Simulation summary

crystal & space group & case & theory & remark & result & observed \\
\hline
Al2CO & I-42d & - & MS2 & - & calculated smallest direct gap 2.588 eV & - \\
NiTiSi$_{4}$ & R-3m & - & DFT-LDA & doubtful: it includes the strain energy of another functional's geometry & formation energy -0.43 eV/atom & - \\
AlRuTaTi & Pmmm & - & r2SCAN+SOC & - & volume 15.4 Å³/atom & - \\
Ti$_{3}$W$_{2}$Ta$_{4}$ & P-3m1 & - & HSE03 & - & density of states within about 0.2 eV of the Fermi level 1.197 states/eV per atom & - \\
Zn$_{2}$BeMgTe$_{4}$ & R3m & - & r2SCAN meta-GGA & - & volume 28.3 Å³/atom & - \\
ordered SrSe$_{0.5}$Te$_{0.5}$ & P4/mmm & - & r2SCAN meta-GGA & - & lattice constant a 4.604 Å; lattice constant c 6.512 Å; density 4.593 g/cm³; mean distance to the nearest neighbour 3.255 Å; shortest distance from Sr to another atom 3.255 Å & - \\
ordered GaTe$_{0.5}$S$_{0.5}$ & P6$_{3}$mc & at 1 gigapascals & HSE06+D3 & - & calculated band gap 1.40 eV & - \\
BN & P63/mmc & started as NiAs type & GFN1-xTB (tight binding) & - & energy relative to the P63/mmc structure 1863 meV/atom & - \\
ordered AlAs$_{0.5}$Sb$_{0.5}$ & Pmn2$_{1}$ & at 3 gigapascals & r2SCAN meta-GGA & - & longest distance from Sb to its first shell of neighbours 2.626 Å; change in volume -4.185 % & - \\
Ag3Al5 & Pmm2 & - & EAM (force field) & - & lowest optical phonon at the zone centre (negative if imaginary) 75.96 cm⁻¹ & - \\
SnCdLi$_{2}$ & F-43m & - & r2SCAN meta-GGA & without LO-TO splitting & highest zone-center phonon 283 cm-1 & - \\
wurtzite CdO & - & - & rSCAN & - & volume 16.4 Å³/atom & CdO (Fm-3m): volume 12.94 Å³/atom (diffraction) \\
AgCuIn2Te4 & I-42m & - & optB88-vdW & doubtful: it includes the strain energy of another functional's geometry & formation energy -0.23 eV/atom & - \\
TiZr$_{2}$WN$_{4}$ & Pmm2 & - & MS2 & - & formation energy -1.34 eV/atom & - \\
Y2SnN & R-3m & - & rev-vdW-DF2 & - & density of states within about 0.2 eV of the Fermi level 0.282 states/eV per atom; mean Fermi velocity 6.149 10⁵ m/s & - \\
Ni2B & I4/mcm & - & r2SCAN meta-GGA & - & lattice constant a 4.927 Å; lattice constant c 4.214 Å; density 8.323 g/cm³; mean distance to the nearest neighbour 2.111 Å; shortest distance from B to its first shell of neighbours 2.107 Å; longest distance from B to its first shell of neighbours 2.113 Å & a = 4.989, c = 4.246 Å (CuAl2 type, X-ray powder diffraction), density 8.03 g/cm³ (X-ray) \\
Cu$_{3}$HfS$_{4}$ & P-43m & - & AM05 & - & formation energy -0.56 eV/atom & - \\
NaHS & I4/m & ε$_{biax}$ = -2.4% in the (001) plane & HSE06 hybrid DFT & - & calculated smallest direct gap 3.945 eV & - \\
Ir$_{3}$Re & P6$_{3}$/mmc & - & r2SCAN meta-GGA & doubtful & density of states within about 0.2 eV of the Fermi level 0.755 states/eV per atom & - \\
InRu$_{3}$Nb$_{2}$ & P4/mmm & - & r2SCAN meta-GGA & - & density 10.43 g/cm³; mean distance to the nearest neighbour 2.716 Å; lattice constant a 3.185 Å; lattice constant c 9.475 Å; mean distance from the Nb site to its 8 nearest neighbours 2.713 Å & - \\
AlPt$_{2}$La$_{2}$ & Immm & - & HSE06 hybrid DFT & - & calculated band gap 0.00 eV & - \\
HfHgCuNaSSe$_{3}$ & P1 & - & GGA-PBEsol & - & formation energy -0.69 eV/atom & - \\
MgBaSe$_{2}$ & Cmcm & - & HSE03 & - & calculated smallest direct gap 2.860 eV & - \\
NbAlMg$_{4}$O$_{8}$ & F-43m & - & r2SCAN meta-GGA & - & lowest optical phonon at the zone centre (negative if imaginary) 172.8 cm⁻¹; mean lattice thermal conductivity at 300 K 15.09 W/(m K); mean lattice thermal conductivity at 300 K with a single isotope of each element 15.30 W/(m K) & - \\
InPdTiMg & P4mm & lattice parameters set to MgTiCuIn values & HSE06 hybrid DFT & - & calculated band gap 0.00 eV & - \\
YbCo2 & Fd-3m & +3% biaxial strain in the (001) plane & r2SCAN meta-GGA & - & density of states within about 0.2 eV of the Fermi level 1.540 states/eV per atom; spin polarisation near the Fermi level -81.56 %; largest spin moment on one atom 1.729 μB; energy relative to the unstrained cell -1.995 meV/atom; mean in-plane stress, positive in tension 1.011 GPa & - \\
AuKNaP & Ama2 & - & HSE06 hybrid DFT & doubtful: it includes the strain energy of another functional's geometry & formation energy -0.48 eV/atom & - \\
ordered Hf$_{0.25}$Ti$_{0.75}$NBr & Pm & - & HSE06+D3(BJ) & - & calculated band gap 1.61 eV & - \\
HfMnN$_{2}$ & P3m1 & - & DFT-LDA & - & volume 10.5 Å³/atom & - \\
AlGaTlP$_{3}$ & P3m1 & - & r2SCAN meta-GGA & - & calculated band gap 0.90 eV & - \\
MgLuPO & R-3m & - & GGA-PBEsol & - & calculated smallest direct gap 1.777 eV & - \\
ordered Sc$_{0.25}$In$_{0.5}$Ga$_{0.25}$N & C2/m & - & r2SCAN meta-GGA & - & lowest optical phonon at the zone centre (negative if imaginary) 90.78 cm⁻¹; mean electronic relative permittivity 8.619; long-wavelength refractive index (mean over directions) 2.936 & - \\